* ordered In0.75Ga0.25P (space group P-43m), -2% uniaxial deformation along [111]: PBEsol cell volume per atom 24 A^3/atom
* germanium dioxide (space group I4/mmm): PBEsol cell volume per atom 21 A^3/atom [lab value: GeO2 (P42/mnm): volume = 9.23 Å³/atom (diffraction)]
* ordered Sn0.5Ge0.5O2 (space group Cmmm), biaxially strained by -3% in the (010) plane: CHGNet 0.3.0 (machine-learned potential) cell volume per atom 11 A^3/atom
* LuFe9Ge2 (lutetium iron germanide) (space group I41/amd): PBE cell volume per atom 13 A^3/atom
* Li5TaO5 (lithium tantalum oxide) (space group C2/m), -0.75% uniaxial deformation along [100]: rVV10 cell volume per atom 10 A^3/atom
* ordered In0.25Ga0.75N (space group Amm2): PBE+D3 cell volume per atom 13 A^3/atom
* ordered Sn0.375Si0.625 (space group Pm): PET-OMAD-S (machine-learned potential) cell volume per atom 25 A^3/atom
* InGaPAs (space group R3m), +1.5% uniaxial strain along [0001]: r2SCAN cell volume per atom 24 A^3/atom
* rutile-type zirconia, biaxially strained by +1.2% in the (001) plane: PBEsol cell volume per atom 13 A^3/atom [lab value: unstrained ZrO2 (P21/c): volume = 11.70 Å³/atom (diffraction)]
* Pb2WMoO8 (lead tungsten molybdenum oxide) (space group I-4), biaxially strained by +3% in the (100) plane: PBE cell volume per atom 16 A^3/atom
* potassium hexabromoselenate (space group Fm-3m): r2SCAN cell volume per atom 32 A^3/atom [lab value: volume = 30.91 Å³/atom (diffraction)]
* W3MoS3Se5 (space group P3m1): GFN1-xTB (tight binding) cell volume per atom 18 A^3/atom